{"formula": "RbCuTaN₂", "sg": "P-4m2", "xc": "MACE-MPA-0 (machine-learned potential)", "V/N [Å³/atom]": 18.0}
{"formula": "VSnTe₄", "sg": "P2/m", "xc": "rVV10", "V/N [Å³/atom]": 30.2}
{"formula": "Ti₃AlN", "sg": "Pm-3m", "case": "uniaxially strained by +2% along [110]", "xc": "SevenNet-l3i5 (machine-learned potential)", "V/N [Å³/atom]": 14.2}
{"formula": "niobium monoarsenide", "sg": "I4₁md", "observed": "volume = 17.39 Å³/atom (diffraction)", "xc": "PET-OMAD-S (machine-learned potential)", "V/N [Å³/atom]": 17.2}
{"formula": "Li₂AuGa", "sg": "F-43m", "case": "at 10 GPa", "observed": "Li2AuGa (F-43m) at ambient pressure: volume = 14.81 Å³/atom (diffraction)", "xc": "PET-OMAD-S (machine-learned potential)", "V/N [Å³/atom]": 12.9}
{"formula": "MnP-type NiSi", "sg": "Pnma", "case": "+2% biaxial strain in the (001) plane", "observed": "unstrained NiSi (Pnma): volume = 12.09 Å³/atom (diffraction)", "xc": "DFT-PBE", "V/N [Å³/atom]": 12.5}
{"formula": "ZnMnTe2", "sg": "Cm", "xc": "DFT-PBE", "V/N [Å³/atom]": 30.7}
{"formula": "ordered In₀.₅Ga₀.₅N", "sg": "P3m1", "case": "uniaxially strained by -1% along [0001]", "xc": "PET-OMAD-S (machine-learned potential)", "V/N [Å³/atom]": 13.4}
{"formula": "W₄Mo₃N₇", "sg": "P-6m2", "case": "ordered, space group P-6m2, 14% unlike pairs", "xc": "PET-OMat-S (machine-learned potential)", "V/N [Å³/atom]": 10.3}
{"formula": "VHf2NbC4", "sg": "Pmmm", "xc": "MACE-MPA-0 (machine-learned potential)", "V/N [Å³/atom]": 11.5}
{"formula": "ordered Zr₀.₅Hf₀.₅GeSi", "sg": "C2", "xc": "DFT-PBEsol", "V/N [Å³/atom]": 16.7}
{"formula": "RuTiCN", "sg": "P6₃mc", "case": "at 4 GPa", "xc": "DFT (r2SCAN)", "V/N [Å³/atom]": 10.4}
{"formula": "FeCo₇", "sg": "P4/mmm", "xc": "DFT-PBEsol", "V/N [Å³/atom]": 10.5}
{"formula": "ordered Mg₀.₂₅Zn₀.₇₅O", "sg": "Cm", "case": "Cm site ordering", "xc": "rigid-ion Morse (force field)", "V/N [Å³/atom]": 11.7}
{"formula": "Sr2OCl2", "sg": "Cmmm", "xc": "WC", "V/N [Å³/atom]": 22.9}
{"formula": "NaPbI₃", "sg": "Pm-3m", "xc": "DFT-PBE", "V/N [Å³/atom]": 51.4}
{"formula": "wurtzite indium mononitride", "case": "uniaxially strained by -0.75% along [1-100]", "observed": "unstrained InN (P63mc): volume = 15.39 Å³/atom (diffraction)", "xc": "PET-OMat-S (machine-learned potential)", "V/N [Å³/atom]": 16.0}
{"formula": "ordered PbHf₀.₅Ti₀.₅O₃", "sg": "P4mm", "xc": "LDA+U", "V/N [Å³/atom]": 12.9}
{"formula": "RhCu₃", "sg": "Cmmm", "xc": "DFT-PBE", "V/N [Å³/atom]": 12.6}
{"formula": "ilmenite-type calcium metastannate", "case": "at 12 GPa", "observed": "CaSnO3 (R-3) at ambient pressure: volume = 13.29 Å³/atom (diffraction)", "xc": "rigid-ion Morse (force field)", "V/N [Å³/atom]": 12.4}
{"formula": "Na₂H₃CO₄F", "sg": "P2₁/m", "case": "(010) in-plane biaxial strain of +2%", "xc": "DFT (r2SCAN)", "V/N [Å³/atom]": 9.9}
{"formula": "ordered MgGe₀.₅Si₀.₅N₂", "sg": "Pc", "xc": "DFT (r2SCAN)", "V/N [Å³/atom]": 11.1}
{"formula": "Cr₃SnO₈", "sg": "Pmmm", "xc": "DFT-PBE", "V/N [Å³/atom]": 10.4}
{"formula": "Tb₂BiO₂", "sg": "I4/mmm", "case": "(100) in-plane biaxial strain of -1.5%", "xc": "PET-OMat-S (machine-learned potential)", "V/N [Å³/atom]": 20.4}